Calculated properties

When BeAlSiO4(OH) (space group P21/c) is calculated with DFT-r2SCAN, the total magnetic moment per atom is 0.00 μB/atom.
We ran DFT-r2SCAN on ZnIn2O4 (space group Imma) and found that its modulus of rigidity is 50.2 GPa and its E is 137 GPa.
When LuInF₆ (space group Fm3̄m) is calculated with r2SCAN0, the ΔH_f is -3.67 eV per atom.
We ran r2SCAN+DMFT at 600 K with a fixed double counting, paramagnetic on Fe₃B₂ (space group P4/mbm) and found that its energy gap from paramagnetic DMFT is 0.0 eV, its maximum root-mean-square z component of the instantaneous local moment in DMFT is 2.05 Bohr magnetons and its largest dynamically screened local magnetic moment along a single axis in the paramagnetic phase (DMFT) is 1.14 Bohr magnetons.
Experimentally, SrO2 (I4/mmm) has a formation enthalpy of -2.261 eV/atom (single crystal, 298 K). We ran DFT-r2SCAN on SrO₂ (strontium peroxide) (space group Immm) and found that its ΔH_f is -2.08 eV per atom.
When Ba8SrB6N12 (space group Pm-3m) is calculated with diffusion Monte Carlo on cohesion (with LDA's fixed nodes, against r2SCAN), the DMC correction to E_coh is -0.11 eV per atom.
When Zn₄CoO₅ (space group P3m1) is calculated with r2SCAN+U, the incompressibility is 149 GPa.
We ran r2SCAN+rVV10 on minrecordite (CaZn(CO₃)₂) and found that its total magnetic moment per atom is 0.00 μB/atom.
When ZnIn2SnO6 (space group R3) (light: lamp, lifetime: 1, gap: HSE06, bands: semilocal) is calculated with AMSET (on r2SCAN's bands), the electron mobility μ_n in the solar cell is 300.0 cm²/Vs and the hole mobility in the cell is 4.0 cm²/Vs.
We ran spin-polarised G0W0 from HSE06 (with r2SCAN+U's spin-orbit coupling added) on PtVO₄ (space group Cmmm) (start: HSE06) and found that its E_g (HSE06+G0W0+SOC) is 1.44 eV, its conduction band edge spin splitting (HSE06+G0W0 with SOC) is 0.00 eV and its offset of the lowest unoccupied d level above the conduction band edge from HSE06-based G₀W₀ including spin-orbit coupling is 0.00 eV.
When Ac₂Co₂O₃Se₂ (space group I4/mmm) is calculated with DFT-r2SCAN, the density is 7.95 g/cm3, the energy above the convex hull of competing phases is 36 meV atom⁻¹ and the cohesive energy E_c is 5.51 eV per atom.
When Cu₂Mg(PO₄)₂ (space group P1̄) is calculated with the RPA on the spins' coupling (on r2SCAN+U's orbitals), the RPA energy difference ΔE = E(AFM) − E(FM) is -5 meV per magnetic atom.
In the lab, MgV2O4 (magnesiocoulsonite, Fd-3m) shows a density of 4.31 g/cm³. When MgV2O4 (space group I41/a) is calculated with r2SCAN+U, the density is 4.22 g/cm3 and the energy above the convex hull of competing phases is -32 meV atom⁻¹.
We ran DFT-r2SCAN on Zr₂Si (dizirconium silicide) (space group I4/mcm) and found that its ρ_ph(300 K) along the best-conducting direction (r2SCAN) is 12.04 micro-ohm cm, its resistivity anisotropy ρ_max/ρ_min (r2SCAN) is 2.61, its phonon-limited resistivity at 77 K from the Ziman formula (r2SCAN) is 2.44 micro-ohm cm, its r2SCAN phonon-limited TCR at 300 K is 0.380 % per K, its Drude relaxation time at 300 K (r2SCAN) is 19.1 fs and its Drude plasma frequency calculated with r2SCAN is 3.54 eV.
When Mg₄Pd₃Cu (space group R3̄m) is calculated with DFT-r2SCAN, the calculated E_gap is 0.00 eV.
When Ni₂V₈O₁₅ (space group C2/c) is calculated with r2SCAN+U, the maximum on-site magnetic moment is 1.63 Bohr magnetons, the μ_0M_s is 0.47 T, the magnitude of the spin polarization at the Fermi level is 100 % and the energy gain of the FM state over the most stable alternative spin configuration is -28 meV per magnetic atom.
We ran r2SCAN+rVV10 on PbTi(BO₃)₂ (space group R3̄) and found that its total magnetic moment per atom is 0.00 μB/atom.
When Li₂B₂Se₅ (space group C2/c) is calculated with diffusion Monte Carlo on cohesion (with LDA's fixed nodes), the DMC atomization energy per atom is 3.79 eV per atom.
We ran r2SCAN+rVV10 on the (20-3) surface of Te3Se (space group C2/m) and found that its WF is 5.01 eV.
In the lab, Ca2CoTeO6 (P21/c) shows an ordered moment of 2.37 μB (for Co, at 2.2 K, by neutron diffraction, on a powder). When Ca₂CoTeO₆ (space group P2₁/c) is calculated with r2SCAN+U, the maximum on-site magnetic moment is 2.62 Bohr magnetons, the μ_0M_s is 0.00 T and the energy gain of the FM state over the most stable alternative spin configuration is -7 meV per magnetic atom.
We ran DFT-r2SCAN on the (110) surface of MnCoAl2 (space group P4/mmm) and found that its WF is 4.72 eV.
We ran DFT-r2SCAN on BaZn₂O₃ (space group Cmc2₁) and found that its cell volume per atom is 14.9 A^3/atom.
We ran r2SCAN+rVV10 on Cu₂InGaTe₄ (space group I4̄) and found that its cell volume per atom is 28.3 A^3/atom.
We ran DFT-r2SCAN on Ti₄GeSb₂ (space group I4/mcm) and found that its modulus of rigidity is 56 GPa and its E is 140 GPa.